{"formula": "Cu-Ir compound Cu5Ir", "sg": "Cmmm, orthorhombic", "xc": "DFT-PBEsol", "atomic volume [A^3/atom]": 11.9}
{"formula": "MgPSe3", "sg": "R-3, rhombohedral", "xc": "SevenNet-0+D3(BJ) (machine-learned potential)", "atomic volume [A^3/atom]": 22.7, "observed": "volume 23.91 Å³/atom (diffraction)"}
{"formula": "Pt-Hg compound PtHg7", "sg": "Fm-3m, cubic", "xc": "DFT-PBEsol", "atomic volume [A^3/atom]": 20.7}
{"formula": "Kr (krypton)", "sg": "Fm-3m, cubic", "case": "under 4.5 GPa", "xc": "rVV10", "atomic volume [A^3/atom]": 31.3}
{"formula": "CdHg4Se5", "sg": "I-4", "xc": "Stillinger-Weber (force field)", "atomic volume [A^3/atom]": 28.1}
{"formula": "Co-Ni-Au compound CoNi12Au3", "sg": "P4/mmm, tetragonal", "xc": "r2SCAN+rVV10", "atomic volume [A^3/atom]": 11.7}
{"formula": "Ir-Ag-Cu compound Ir3Ag4Cu", "sg": "P2/m, monoclinic", "xc": "DFT-PBEsol", "atomic volume [A^3/atom]": 15.1}
{"formula": "Ag2SnS2Te", "sg": "Imm2, orthorhombic", "xc": "optB88-vdW", "atomic volume [A^3/atom]": 28.3}
{"formula": "Ta-Nb-Ni-Al compound TaNb2Ni2Al7", "sg": "Cm, monoclinic", "xc": "DFT-PBEsol", "atomic volume [A^3/atom]": 14.9}
{"formula": "SrO", "sg": "P63/mmc", "xc": "DFT-r2SCAN", "atomic volume [A^3/atom]": 17.0, "observed": "SrO (Fm-3m): volume 17.19 Å³/atom (298 K, diffraction)"}
{"formula": "Sc4GeTe3", "sg": "Pm-3m, cubic", "xc": "DFT (LDA)", "atomic volume [A^3/atom]": 22.6}
{"formula": "AlB4NP4", "sg": "R3m", "case": "at 5 GPa", "xc": "DFT-r2SCAN", "atomic volume [A^3/atom]": 11.5}